Calculated properties

We ran r2SCAN on Fe$_3$GaGeTe$_3$ (space group P$\bar{3}$m1, No. 164) and found that its modulus of rigidity (G) is 15 GPa and its Young's modulus (Y) is 38 GPa. We ran r2SCAN+rVV10 on the KAl$_3$SnP$_4$ (0001) surface (space group P3m1, No. 156) (remark: may be polar) and found that its specific surface energy is 0.70 J m⁻². When the W$_2$ReTc (211) surface (space group Fm$\bar{3}$m, No. 225) is calculated with PBEsol, the WF is 4.56 eV. We ran r2SCAN+rVV10 on Sr$_3$PbSeS$_3$ (space group P4/nmm, No. 129) and found that its net magnetic moment μ is 0.00 μ_B/atom. When YCrS$_3$ (space group Pnma, No. 62) is calculated with r2SCAN, without spin-orbit coupling, averaged at 300 K, over all directions, the ⟨m$_h$*⟩ is 0.56 mₑ. When AcZnAsO (space group Cmcm) is calculated with HSE06, the ΔH$_f$ is -1.66 eV atom⁻¹. When CaAgI3 (space group C2/m) is calculated with r2SCAN, the modulus of rigidity (G) is 5 GPa and the Young's modulus (Y) is 14 GPa. When Cu$_5$Te$_4$ (space group Pmm2, No. 25) (start: r²SCAN) is calculated with G0W0@r2SCAN, the hot-electron lifetime at 2 eV (G0W0) is 17.1 fs, the G₀W₀ IMFP for 2 eV electrons is 7.4 nm, the τ$_h$ at 2 eV (G₀W₀) is 4.3 fs, the G0W0 hole inelastic mean free path at 2 eV is 0.6 nm and the G₀W₀ IMFP for 5 eV electrons is 1.2 nm. As measured, Mg3Sb2 (P-3m1) has a thermal conductivity of 1.55 W/(m K) (single crystal, in the basal plane, steady state below 300 K). We ran r2SCAN+rVV10 on Mg3Sb2 (space group P-3m1) (temperature: 300) and found that its maximum directional lattice thermal conductivity at 300 K from the Boltzmann transport equation with r2SCAN is 1.60 W/m-K, its directionally averaged lattice thermal conductivity κ$_l$ at 300 K for a monoisotopic composition (Peierls–Boltzmann equation, r2SCAN) is 1.58 W/m-K, its four-phonon contribution to the total scattering rate of heat-carrying phonons at 300 K (BTE, r2SCAN) is 13.0 %, its Λ$_{50}$ at 300 K (phonon BTE, r2SCAN) is 7.7 nm, its r2SCAN phonon thermal conductivity in the a direction at 300 K from Boltzmann transport theory is 1.55 W/m-K and its component of the lattice thermal conductivity tensor along b at 300 K (DFT-r2SCAN, BTE) is 1.55 W/m-K. We ran PBEsol on BaPd5Sb4 (space group I-4) and found that its cell volume per atom is 23.3 Å3/atom. We ran HSE06 on ZnSi$_7$P$_2$ (space group R3m, No. 160) and found that its net magnetic moment μ is 0.00 μ_B/atom. We ran r2SCAN+rVV10 on CuAu$_3$Ga$_3$AlTe$_8$ (space group P2, No. 3) and found that its cell volume per atom is 28.5 Å3/atom.